silver aluminum telluride AgAlTe₂ (Pmn2₁) / r2SCAN+rVV10 / computed least direct gap 0.46 eV / computed band gap with spin-orbit coupling 0.35 eV [observed: AgAlTe2 (I-42d): band gap = 2.27 eV; AgAlTe2 (chalcopyrite, I-42d): band gap = 2.27 eV (direct)]
Sr₂NI (R3̄m) / r2SCAN+rVV10 / computed least direct gap 2.20 eV / computed band gap with spin-orbit coupling 2.19 eV
barium silver fluoride Ba₂AgF₆ (Cmce) / DFT-r2SCAN / computed least direct gap 1.34 eV
Tm(SeO3)Cl (Pnma) / DFT-r2SCAN (remark: 4f levels left out) / computed least direct gap 5.06 eV
Zr2TiO6 (P42/mnm) / DFT-r2SCAN / computed least direct gap 3.04 eV
cesium chromium vanadium oxide CsCrV₂O₇ (P2/c) / r2SCAN+U / computed least direct gap 1.90 eV
bandylite (CuBO₄H₄Cl) / DFT-r2SCAN / computed least direct gap 1.52 eV
GeSeS (Pmm2) / r2SCAN+rVV10 / computed least direct gap 0.27 eV
silver molybdenum oxide Ag₂Mo₂O₇ (P1̄) / DFT-r2SCAN / computed least direct gap 2.07 eV [observed: smallest direct gap = 2.71 eV (diffuse reflectance)]
MgCu₂SiS₄ (I4̄2m) / DFT-r2SCAN / computed least direct gap 2.12 eV [observed: MgCu2SiS4 (orthorhombic, Pmn21): band gap = 3.2 eV]
magnesium vanadium fluoride Mg₂VF₆ (P4₂/mnm) / r2SCAN+U / computed least direct gap 2.87 eV
BiGaS3 (Ama2) / r2SCAN+rVV10 / computed least direct gap 2.04 eV / computed band gap with spin-orbit coupling 1.56 eV
SrTiB₂O₆ (R3̄) / DFT-r2SCAN / computed least direct gap 3.60 eV
NpH₃CPO₅ (P1̄) / r2SCAN+rVV10 / computed least direct gap 1.09 eV / computed band gap with spin-orbit coupling 0.88 eV
CuUPO (P4/nmm) / DFT-r2SCAN / computed least direct gap 0.17 eV / computed band gap with spin-orbit coupling 0.00 eV
PbZrO3 (I4/mcm) / DFT-r2SCAN / computed least direct gap 2.73 eV / computed band gap with spin-orbit coupling 2.22 eV
ZnSeO₄ (Cmcm) / DFT-r2SCAN / computed least direct gap 3.28 eV
barium titanium oxide BaTiO₃ (C222₁) / DFT-r2SCAN / computed least direct gap 2.51 eV [observed: BaTiO3 (tetragonal, P4mm): smallest direct gap = 3.13 eV (single crystal, 298 K, from k^2 extrapolation, optical absorption edge)]
LiNiAsO4 (Pnma) / r2SCAN+U / computed least direct gap 3.88 eV
Mo3Te2Se4 (P3m1) / r2SCAN+rVV10 / computed least direct gap 0.66 eV / computed band gap with spin-orbit coupling 0.55 eV
MnSr₂TeO₆ (I4/m) / r2SCAN+U / computed least direct gap 1.69 eV / computed band gap with spin-orbit coupling 1.70 eV
SrCuO2(O2) (P-1) / DFT-r2SCAN / computed least direct gap 1.20 eV
Sb₂Se₃ (R3̄c) / r2SCAN+rVV10 / computed least direct gap 0.40 eV / computed band gap with spin-orbit coupling 0.07 eV [observed: Sb2Se3 (Pnma): band gap = 1.15 eV; Sb2Se3 (phase not stated): smallest direct gap = 1.17 eV (polycrystal, stoichiometric)]
yttrium fluoride YF₃ (P6₃/m) / DFT-r2SCAN / computed least direct gap 9.11 eV